Computed values

formula, symmetry, system, functional, formation energy per atom [eV per atom], expt.
Y2TiAl3, R-3m, -, r2SCAN, -0.49, -
La2NbReN6, Pc, -, r2SCAN+rVV10, -1.22, -
Dy2SeS2, Immm, -, r2SCAN+rVV10, -2.34, -
GdB2C, Cmmm, -, r2SCAN, -0.47, -
In3BrCl2, Cmcm, -, rev-vdW-DF2, -0.88, -
Cs2CuBr4, Pnma, -, r2SCAN+rVV10, -1.38, -
Ti3Pt, Pm-3n, -, r2SCAN, -0.69, -
Cs2TlSrBr5, I4/mcm, -, r2SCAN, -1.80, -
LaPt2Cu3, P6/mmm, -, r2SCAN, -0.57, -
Cs4Ti3F12, Immm, -, r2SCAN+U, -3.36, -
Th(PO4)I, Pca21, -, r2SCAN+rVV10, -2.90, -
Si2SeS3, C2, -, r2SCANh, -0.69, -
LiF, Pm-3n, -, HSE06, -3.04, "LiF (NaCl type, Fm-3m): formation enthalpy = -613 kJ/mol (298 K)"
MgZrS2, R-3m, non-spin-polarized, r2SCAN, -1.57, -
dolomite CaMg(CO3)2, -, -, HSE06, -2.24, "formation enthalpy = -2326.3 kJ/mol (dolomite, 298 K)"
3R-CaSi2, R-3m, -, r2SCAN+rVV10, -0.44, "CaSi2 (6-layer polytype, R-3m): formation enthalpy = -113.4 kJ/mol (powder, 298 K, Knudsen effusion mass spectrometry and microbalance)"